Calculated properties

Tl2InCl3 (Cmmm, No. 65) | PET-MAD-S 1.6 (machine-learned potential) | lowest optical phonon frequency at Γ (imaginary shown as negative): -39.34 cm⁻¹
BaPtPb (P-6m2, No. 187) | PBEsol | lowest optical phonon frequency at Γ (imaginary shown as negative): 53.83 cm⁻¹
Cu2ZnO4 (I41/amd, No. 141) | revPBE+D3(BJ) | lowest optical phonon frequency at Γ (imaginary shown as negative): 90.90 cm⁻¹
HfO2 (P42/mnm, No. 136), lattice fixed to that of TiO2 | PET-MAD-S 1.6 (machine-learned potential) | lowest optical phonon frequency at Γ (imaginary shown as negative): -221.7 cm⁻¹
SnGeO4 (Cmmm, No. 65) | rigid-ion Morse (force field) | lowest optical phonon frequency at Γ (imaginary shown as negative): 166.4 cm⁻¹
wurtzite MgO (P63mc) | PBE | lowest optical phonon frequency at Γ (imaginary shown as negative): 185.9 cm⁻¹ | average high-frequency dielectric constant: 3.026 | long-wavelength index of refraction (isotropic average): 1.739 | extraordinary minus ordinary refractive index: 0.029; vs experiment: MgO (Fm-3m): refractive index = 1.7227 (polycrystal, at 1000 nm, 293 K); MgO (phase not stated): electronic permittivity = 2.95 (square of refractive index, labelled sodium D line)
NiAs-type BaO | PBEsol | lowest optical phonon frequency at Γ (imaginary shown as negative): 81.78 cm⁻¹ | average high-frequency dielectric constant: 4.663 | long-wavelength index of refraction (isotropic average): 2.159 | extraordinary minus ordinary refractive index: 0.060; vs experiment: BaO (Fm-3m): refractive index = 1.98 (at 589 nm, made by fusion); BaO (rocksalt, Fm-3m): electronic permittivity = 3.83
NiAs-type SnCu (P63/mmc), -4.5% uniaxial strain along [0001], other dimensions held | LDA | lowest optical phonon frequency at Γ (imaginary shown as negative): 141.5 cm⁻¹